Simulation summary

InGaAlAs3 [P3m1]
functional: DFT-r2SCAN
formation energy: -0.47 eV per atom

BiSb3S3Te3 [Cm], sheet, 1 layer
functional: rev-vdW-DF2
formation energy: -0.22 eV per atom

monoclinic ordered Bi2Se0.5S2Te0.5 [Cm, monoclinic]
functional: revTPSS
remark: doubtful: it includes the strain energy of another functional's geometry
formation energy: -0.31 eV per atom

TiSi2-type titanium digermanide
functional: WC
remark: doubtful: it includes the strain energy of another functional's geometry
formation energy: -0.50 eV per atom

NbCl4 [C2/m]
functional: PET-MAD-S 1.6+D3(BJ) (machine-learned potential)
formation energy: -1.60 eV per atom
experimental value: formation enthalpy = -694.5 kJ/mol (298 K)

monoclinic ordered Zr0.5Ti0.5H [Pm, monoclinic]
functional: revPBE
remark: doubtful: it includes the strain energy of another functional's geometry
formation energy: -0.30 eV per atom

orthorhombic MgCuAl2 [Cmcm, orthorhombic]
functional: PBE+D4
remark: doubtful: it includes the strain energy of another functional's geometry
formation energy: -0.14 eV per atom
experimental value: formation enthalpy = -63.22 kJ/mol

B1 scandium monoselenide
functional: PET-OMAD-S (machine-learned potential)
formation energy: -1.70 eV per atom

GaAl4Sb5 [R3m]
functional: DFT-PBE
formation energy: -0.16 eV per atom

orthorhombic ordered Sn0.5Ge0.5Se [Pmc2_1, orthorhombic], two-dimensional crystal, 1L
functional: optB88-vdW
remark: doubtful: it includes the strain energy of another functional's geometry
formation energy: -0.21 eV per atom

TaNb5C2N4 [Cm]
functional: PET-OMat-S (machine-learned potential)
formation energy: -0.81 eV per atom

CuPt-ordered InP0.5As0.5
functional: PET-MAD-S 1.6 (machine-learned potential)
formation energy: -0.37 eV per atom

antiperovskite Ca3PbO [Pm-3m, cubic]
functional: SevenNet-l3i5 (machine-learned potential)
formation energy: -1.56 eV per atom

orthorhombic In4NAs2Sb [Pmm2, orthorhombic]
functional: LAK
remark: doubtful: it includes the strain energy of another functional's geometry
formation energy: -0.14 eV per atom

trigonal Eu3Zn6As5P [P31m, trigonal]
functional: MACE-MPA-0 (machine-learned potential)
formation energy: -0.70 eV per atom

rhombohedral ordered AlAs0.5Sb0.5 [R3m, rhombohedral]
functional: revTPSS
remark: doubtful: it includes the strain energy of another functional's geometry
formation energy: -0.22 eV per atom

SnGeSb2Se5 [Cm]
functional: DFT-PBE
formation energy: -0.26 eV per atom

Ge5Si [Imm2]
functional: DFT-r2SCAN
remark: doubtful: it includes the strain energy of another functional's geometry
formation energy: 0.02 eV per atom

orthorhombic NbMoSe4 [Pmma, orthorhombic]
functional: PBE+D3(BJ)
formation energy: -0.76 eV per atom

monoclinic Y2GeSiO7 [Cm, monoclinic]
functional: MACE-MPA-0 (machine-learned potential)
formation energy: -3.08 eV per atom

WZ indium phosphide
functional: DFT-r2SCAN
remark: doubtful: it includes the strain energy of another functional's geometry
formation energy: -0.36 eV per atom
experimental value: InP (F-43m): formation enthalpy = -70.2 kJ/mol (give or take 0.023, from red phosphorus, at 298 K, by solution calorimetry in liquid tin)

In5Al3P2Sb6 [Pm]
functional: DFT-PBEsol
formation energy: -0.11 eV per atom

monoclinic Ge2BiSb3Te8 [Cm, monoclinic]
functional: r2SCAN+rVV10
remark: doubtful: it includes the strain energy of another functional's geometry
formation energy: -0.12 eV per atom

TaWO4 [Cmmm]
functional: DFT (LDA)
remark: doubtful: it includes the strain energy of another functional's geometry
formation energy: -2.60 eV per atom

ScGaO3 [R32]
functional: DFT (LDA)
remark: doubtful: it includes the strain energy of another functional's geometry
formation energy: -3.10 eV per atom

rhombohedral BiSbSeTe2 [R3m, rhombohedral]
functional: PBE+D3(BJ)
formation energy: -0.24 eV per atom

IrCo2Ni2Al5 [R3m]
functional: SevenNet-l3i5 (machine-learned potential)
formation energy: -0.72 eV per atom

rhombohedral BiSbTe3 [R-3m, rhombohedral]
functional: SevenNet-0+D3(BJ) (machine-learned potential)
formation energy: -0.20 eV per atom

rhombohedral ordered MgGa0.5Al1.5O4 [R-3m, rhombohedral]
functional: DFT-PBE
remark: doubtful: it includes the strain energy of another functional's geometry
formation energy: -2.72 eV per atom

CsRbPtCl6 [F-43m]
functional: MACE-MPA-0 (machine-learned potential)
formation energy: -1.38 eV per atom

orthorhombic CrWB2 [Amm2, orthorhombic]
functional: DFT-PBE
formation energy: -0.43 eV per atom

orthorhombic TiCuAl2 [Imm2, orthorhombic]
functional: DFT-PBE
formation energy: -0.19 eV per atom